DFT results

[r2SCAN meta-GGA] alpha-zinc molybdate, Cu_{i} defect: binding energy of one added Cu atom = -1.97 eV, volume that one added Cu atom takes up = 8.4 Å³, change of the cell's net moment with one Cu atom added = 1 μB
[r2SCAN+rVV10] TlNb3O6 (R-3): net moment = 0.00 μB per atom
[r2SCAN meta-GGA] LiSrAs (P63/mmc), elements: metals: energy of the cheapest swap of two unlike atoms = 1.74 eV
[r2SCAN meta-GGA] LaScSi2B2O10 (Pc): density = 4.12 g/cm³, energy above competing phases = 56 meV/atom, cohesive energy = 6.79 eV/atom
[HSE06 hybrid DFT] Cu2NiSiTe4 (I-42m) (remark: the magnetic order is undecided): net moment = 0.00 μB per atom
[r2SCAN meta-GGA] Sc2Ta3C5 (C2/m): density = 10.00 g/cm³, energy above competing phases = -8 meV/atom, cohesive energy = 7.84 eV/atom, states at Fermi level = 0.18 per eV per atom
[r2SCAN meta-GGA] Ba3PbO (Imma): energy of formation = -1.61 eV per atom
[r2SCAN meta-GGA] Hf2N2Te (P42/mmc): net moment = 0.00 μB per atom
[r2SCAN meta-GGA] BaMg2N2 (P-3m1): shear modulus = 63 GPa, Young's modulus = 154 GPa
[r2SCAN meta-GGA] Mo3Ge6H (C2), no spin: energy of formation = 0.10 eV per atom
[r2SCAN meta-GGA] Ni3CuAl3Si (R3): density = 6.04 g/cm³, energy above competing phases = 60 meV/atom, cohesive energy = 4.65 eV/atom, states at Fermi level = 0.31 per eV per atom
[r2SCAN meta-GGA] SrIr2 (Fd-3m): largest atomic moment = 0.26 μB, magnetisation = 0.10 T, size of the spin polarisation at Fermi level = 4 %, lead of parallel spins over the best other order = 6 meV per magnetic atom
[r2SCAN meta-GGA] Co3Cu6Ag2Au2Al6(001) slab (I4/mmm): surface energy = 0.99 J/m²
[r2SCAN's harmonic phonons] cubic rubidium selenide: zero-point shift of the gap at a fixed lattice, with r2SCAN's phonons = -170 meV, shift of the gap at 300 K at a fixed lattice, with r2SCAN's phonons = -382 meV
[r2SCAN+rVV10] RbPb2BiSe4 (R-3m), V_{Pb} (q = 0) defect, Pb-rich: defect formation energy = 3.16 eV
[HSE06 hybrid DFT] In2GaAs3 (I-4m2): calculated least direct gap = 0.51 eV, calculated band gap with spin-orbit coupling = 0.38 eV
[r2SCAN meta-GGA] TaCoSi(112) slab (Pnma), no spin: work function = 4.63 eV
[HSE06 hybrid DFT] AlSiTe3 (P-31m): calculated least direct gap = 1.88 eV, calculated band gap with spin-orbit coupling = 1.49 eV
[DFT (PBEsol)] PtInSi4P3 (P1): bulk modulus = 107 GPa
[r2SCAN meta-GGA] CaPd9Hg2 (R-3m), (10-11) surface: work function = 4.05 eV
[r2SCAN+D4] HgScIO6 (P-31c): bulk modulus = 114 GPa
[r2SCAN+rVV10] GeSbTe3 (R-3), V_{Sb} (q = 0) defect, Sb-rich: defect formation energy = 0.98 eV
[r2SCAN meta-GGA] MgBe2N2 (P-3m1): volume = 7.6 Å³ per atom [expt.: volume = 7.70 Å³/atom (diffraction)]
[r2SCAN meta-GGA] LaNiGe (I41md): net moment = 0.00 μB per atom
[r2SCAN meta-GGA] Hf3Zr2Si4 (P41212): mean energy of a set of vacancies = 2.62 eV
[r2SCAN+rVV10] BiIn3Te2 (I4/mmm): net moment = 0.00 μB per atom
[r2SCAN meta-GGA] W4O13 (P1): density = 5.80 g/cm³, energy above competing phases = 22 meV/atom, cohesive energy = 6.20 eV/atom
[r2SCAN meta-GGA] Sm2ZnNiO6 (P21/c): energy of formation = -2.54 eV per atom
[r2SCAN meta-GGA] HfZrC (R3m): density = 9.27 g/cm³, energy above competing phases = 36 meV/atom, cohesive energy = 7.28 eV/atom, states at Fermi level = 0.58 per eV per atom
[r2SCAN+U] Mn2CrSbO6(10-2) slab (P21): ionization potential = 5.81 eV
[r2SCAN+rVV10] ScThO3 (Pnma): energy of formation = -3.64 eV per atom
[r2SCAN meta-GGA] Ag4Mg3TeO8 (R-3m): net moment = 0.00 μB per atom